First-principles data

Crystal & Symmetry & System & lab value & Theory & Remark & Result \\
\hline
Fe2TiO5 & Cmc21 & -3% uniaxial strain along [100] & - & PET-OMat-S (machine-learned potential) & - & energy relative to the unstrained structure 6.116 meV atom⁻¹; applied uniaxial stress (σ > 0 for tension) -5.377 GPa \\
Al5As4Sb & #160 & +1.6% uniaxial strain parallel to [0001] & - & PET-OMat-S (machine-learned potential) & - & mean atomic volume 25.0 A^3/atom \\
Fe2BiTiO6 & #146 & - & - & revTPSS & - & density of states within about 0.2 eV of the Fermi energy 0.693 states/eV per atom; maximum site-projected spin moment 3.607 μ_B \\
half-Heusler MnIrSb & - & -1.2% uniaxial strain parallel to [001] & - & revPBE & - & density of states within about 0.2 eV of the Fermi energy 0.475 states/eV per atom; Fermi velocity averaged over the Fermi surface 4.305 10⁵ m/s; spin polarisation near the Fermi level 45.92 %; maximum site-projected spin moment 3.276 μ_B \\
SnGe5N8 & #166 & -1% uniaxial strain parallel to [1-100] & - & DFT-PBE & - & direction-averaged hole mass mh (harmonic mean) 0.803 m0; energy relative to the unstrained structure 1.282 meV atom⁻¹; applied uniaxial stress (σ > 0 for tension) -3.612 GPa \\
CuAu-ordered Ga2AsP & - & - & GaP0.5As0.5 (alloy, F-43m): smallest direct gap 2.04 eV (polycrystal, 1e+17 carriers per cm³, 300 K, electroreflectance) & GW (G0W0@LDA) & - & calculated minimum direct band gap 1.636 eV \\
ZnMg5O6 & #12 & (001) plane strained biaxially by -2.4% & - & rigid-ion Morse (force field) & - & energy relative to the unstrained structure 12.42 meV atom⁻¹; mean in-plane stress σ∥ (positive = tensile) -9.263 GPa \\
Pt2GeSi & #4 & - & - & PET-OMat-S (machine-learned potential) & - & E_form -0.41 eV atom⁻¹ \\
PtRu & #123 & - & - & PET-OMAD-S (machine-learned potential) & - & mean atomic volume 14.1 A^3/atom \\
tetragonal CsO2 & I4/mmm & +2% biaxial strain in the (001) plane, other dimensions held & - & DFT-PBEsol & - & density of states within about 0.2 eV of the Fermi energy 2.209 states/eV per atom; Fermi velocity averaged over the Fermi surface 0.991 10⁵ m/s; energy relative to the unstrained structure 2.924 meV atom⁻¹; mean in-plane stress σ∥ (positive = tensile) 0.973 GPa \\
15R-ZnS & - & - & ZnS (hexagonal (C6v)): electron mass 0.28 m_e (single crystal) & DFT (LDA) & - & me* 0.15 m0 \\
Cd2SSe & #156 & P3m1 atomic arrangement with 33% mixed pairs & - & Stillinger-Weber (force field) & - & mean atomic volume 26.2 A^3/atom \\
AlTi4C2As & #187 & - & - & DFT-PBEsol & - & density of states within about 0.2 eV of the Fermi energy 0.524 states/eV per atom \\
In3BN4 & #156 & - & - & LAK & - & mean atomic volume 13.8 A^3/atom \\
Sn3ZrS8 & #166 & (0001) plane strained biaxially by +0.75% & - & DFT-PBE & doubtful & me* 0.18 m0 \\
Al2PAs & #156 & +0.5% uniaxial strain parallel to [11-20] & - & HSEsol & - & calculated minimum direct band gap 2.879 eV \\
ZnCdMgO3 & #164 & (11-20) plane strained biaxially by -2% & - & DFT-PBEsol & - & energy relative to the unstrained structure 7.985 meV atom⁻¹; mean in-plane stress σ∥ (positive = tensile) -5.769 GPa \\
CdGeNAs & P3m1 & at 1 GPa & - & DFT-PBEsol & - & mean atomic volume 19.1 A^3/atom \\
AlB3N4 & #25 & external pressure of 4.5 GPa & - & GW (G0W0@PBE) & - & calculated minimum direct band gap 4.272 eV \\
Ti2CaBaO6 & #63 & same cell size and shape as SrCaTi2O6 & - & revPBE & - & calculated minimum direct band gap 1.899 eV \\
Hg4MgTe5 & #119 & - & - & PET-MAD-S 1.6 (machine-learned potential) & - & mean atomic volume 35.2 A^3/atom \\
MnBaSb2 & #139 & external pressure of 2 GPa & MnBaSb2 (I4/mmm): ordered moment 3.95 μB (for Mn, at 4 K, by neutron diffraction, on a single crystal) & PBE+U & - & maximum site-projected spin moment 4.343 μ_B \\
Zn4SeS3 & P-43m & - & - & DFT (r2SCAN) & without LO-TO splitting & top zone-centre optical mode 312 1/cm \\
SnNiCoSi & #99 & (001) plane strained biaxially by -1.5% & - & PBEsol+SOC & doubtful & density of states within about 0.2 eV of the Fermi energy 0.530 states/eV per atom \\